Simulation summary

| Formula | Space group | System | Method | Remark | Result | experiment |
|---|---|---|---|---|---|---|
| ZrTa3C4 | Pm-3m, No. 221 | - | TM | - | density of states within about 0.2 eV of the Fermi level 0.284 states/eV per atom | - |
| WIr2Co | Amm2, No. 38 | - | r²SCAN | - | density of states within about 0.2 eV of the Fermi level 0.447 states/eV per atom; spin polarisation near the Fermi level 18.45 %; shear modulus (Hill average) 174.2 GPa; Young's modulus (Hill average) 443.4 GPa; largest spin moment on one atom 1.494 μB; Poisson's ratio (Hill average) 0.272 | - |
| AsSb | Fm-3m, No. 225 | - | HSE06+D3(BJ) | doubtful: the k-mesh, or the interpolation on it, may be too coarse | density of states within about 0.2 eV of the Fermi level 0.184 states/eV per atom; mean Fermi velocity 7.064 10⁵ m/s | - |
| PtCu5Al4 | P3m1 | - | r²SCAN | doubtful | density of states within about 0.2 eV of the Fermi level 0.367 states/eV per atom | - |
| FePt3 | P4/mmm, No. 123 | - | GGA-PBEsol | not the ground state | density of states within about 0.2 eV of the Fermi level 1.102 states/eV per atom; mean Fermi velocity 3.978 10⁵ m/s; spin polarisation near the Fermi level 8.90 %; largest spin moment on one atom 2.876 μB; orbital moment of the most magnetic element 0.074 μB | FePt3 (Pm-3m): ordered moment 3.3 μB (for Fe, in the phase with alternating ferromagnetic (110) sheets, on a bulk sample) |
| In5N2P2Sb | I-4m2, No. 119 | - | mBEEF | - | density of states within about 0.2 eV of the Fermi level 0.190 states/eV per atom | - |
| Pt2ZnGe2 | P-3m1, No. 164 | at 6 GPa | r²SCAN | - | density of states within about 0.2 eV of the Fermi level 0.375 states/eV per atom | - |
| CuMoF6 | R-3 | - | MS-B86bl | - | density of states within about 0.2 eV of the Fermi level 0.679 states/eV per atom; spin polarisation near the Fermi level 100 %; largest spin moment on one atom 1.350 μB | - |